First-principles data

monoclinic C$_{6}$F$_{4}$I$_{2}$ (P2$_{1}$/c, monoclinic), (001) in-plane biaxial strain of -1% by rVV10 (remark: doubtful) → directionally averaged hole effective mass (harmonic mean) 1.588 m_e
cubic PdSe$_{2}$ by PET-OMAD-S (machine-learned potential) (remark: doubtful: it includes the strain energy of another functional's geometry) → E$_{form}$ -0.30 eV per atom
rhombohedral LaY$_{2}$Fe$_{9}$ (R-3m, rhombohedral) by SOGGA → density of electronic states g(E) within roughly 0.4 eV on either side of the Fermi level 1.079 states/eV per atom, spin polarization P close to the Fermi level -20.91 %, highest spin moment of any atom 2.216 μB
hexagonal MnPdP (P-62m, hexagonal), uud state by AM05 → total magnetic moment per atom 0.31 Bohr magnetons per atom
orthorhombic AgC$_{4}$N$_{3}$ (Ima2, orthorhombic) by rev-vdW-DF2 → V/N 15.3 Å3/atom
tetragonal Ti$_{3}$MoRu$_{3}$Co (P4mm, tetragonal), +3% biaxial strain parallel to (100), zero out-of-plane strain by HSE → computed E$_{gap}$ 0.00 eV
orthorhombic Nb$_{2}$O$_{5}$ (Pmma, orthorhombic), (001) in-plane biaxial strain of -2% by GGA-PBEsol → V/N 12.0 Å3/atom [experiment: unstrained Nb2O5 (C2/c): volume 11.91 Å³/atom (diffraction)]
tetragonal Au$_{5}$Zn$_{3}$ (P4/mmm, tetragonal), P = 5 GPa by HSE → computed E$_{gap}$ 0.00 eV
Ti5WC2 (Pm) by AM05 → density of electronic states g(E) within roughly 0.2 eV on either side of the Fermi level 0.758 states/eV per atom
CoPtNi2Si4 (I4mm), +2.4% biaxial strain in the (001) plane by HISS → density of electronic states g(E) within roughly 0.2 eV on either side of the Fermi level 0.180 states/eV per atom, E$_{strain}$ 13.24 meV atom⁻¹, average in-plane stress (tensile positive) 7.280 GPa
Heusler HfNi$_{2}$Sn by r²SCAN → computed E$_{gap}$ 0.00 eV [experiment: band gap 0 eV (Heusler, a metal, no gap)]
monoclinic PtFe$_{4}$Ni$_{3}$ (C2, monoclinic), uniaxial strain ε = +1.5% along [100] by GGA-PBEsol → longest Pt bond length in the first coordination shell 2.586 Å, average transverse strain -0.458 %